First-principles data

| formula | space group | case | measured | method | remark | calculated E$_{g}$^dir [eV] |
|---|---|---|---|---|---|---|
| ZrPbO$_{3}$ | Pnma, No. 62 | - | - | GGA-PBEsol | - | 2.628 |
| Ga$_{2}$Sc$_{2}$YN$_{5}$ | R-3m, No. 166 | - | - | LDA | - | 1.476 |
| GeBi2Sb2Se7 | P-3m1 | - | - | HSE06@PBE | doubtful: the step to a band edge, which was taken from another method's bands, may not hold here | 0.258 |
| Sc$_{2}$ZnS$_{2}$Se$_{2}$ | Cmm2, No. 35 | keeping the ZnAl$_{2}$S$_{2}$Se$_{2}$ lattice | - | HSEsol | - | 2.706 |
| InGa2P3 | I-4m2 | +0.75% biaxial strain in the (110) plane | - | HSE06@PBE | - | 1.962 |
| Zr$_{2}$LaNaO$_{6}$ | I-42m, No. 121 | - | - | GGA-PBE | - | 3.752 |
| MgZnO2 | R-3m | +2.4% uniaxial strain along [0001], other dimensions held | MgZnO2 (alloy, P63mc): band gap = 4.5 eV (film) | PBE+D3 | - | 2.673 |
| GaSrGeH | P3m1, No. 156 | - | - | HSE06@PBE | - | 0.830 |
| ordered Ge$_{0.5}$Si$_{2.5}$N$_{4}$ | Pm, No. 6 | ε$_{biax}$ = -2.25% in the (100) plane, all other strains zero | - | HSE06@PBE | - | 6.240 |
| rock-salt NaI | - | ε$_{biax}$ = +1.6% in the (110) plane | unstrained NaI (rock salt, Fm-3m): band gap = 5.9 eV (mostly low-temperature values) | HSE06@PBE | - | 4.524 |
| ScIn$_{3}$O$_{6}$ | R3, No. 146 | - | - | GGA-PBEsol | - | 2.228 |
| LaScTa2O8 | Cm | +1.5% biaxial strain in the (001) plane | - | GGA-PBE | - | 3.825 |
| In$_{2}$PBr | R3m, No. 160 | - | - | PBE0@PBE | - | 2.397 |
| Cd$_{4}$YAsO$_{4}$ | P4/mmm, No. 123 | - | - | r²SCAN | - | 0.313 |
| In$_{2}$Sc$_{2}$YN$_{5}$ | Imm2, No. 44 | ε$_{biax}$ = +1.6% in the (001) plane, all other strains zero | - | HSE | - | 2.527 |
| GeBi$_{2}$Sb$_{2}$Te$_{7}$ | P3m1, No. 156 | ε$_{biax}$ = -2.4% in the (0001) plane | - | AM05 | - | 0.361 |
| Mg3SSeTe | P3m1 | under uniaxial strain of +1% in the [11-20] direction, other dimensions fixed | - | HSE06@PBE | - | 2.140 |
| Hf$_{3}$S$_{5}$Te | - | ultrathin sheet | - | GGA-PBE | - | 1.424 |
| ordered Hf$_{0.5}$Zr$_{0.5}$GeO$_{4}$ | P2, No. 3 | - | - | r²SCAN | - | 4.322 |
| LuNbO4 | P-4m2 | - | - | r²SCAN | - | 2.360 |
| TlCsP$_{2}$S$_{6}$ | Imm2, No. 44 | - | - | GLLB-SC | - | 3.332 |
| ordered Si$_{0.5}$Ge$_{0.5}$O$_{2}$ | Pnc2, No. 30 | - | - | LDA | - | 2.831 |
| ordered GeSe$_{0.5}$Te$_{0.5}$ | Pmn2$_{1}$, No. 31 | +3.38% shear deformation between [001] and [010] | - | HSE06@PBE | - | 0.965 |
| PtLi$_{2}$F$_{6}$ | P4$_{2}$/mnm, No. 136 | ε$_{biax}$ = +2% in the (001) plane | - | HSE06@PBE | - | 4.703 |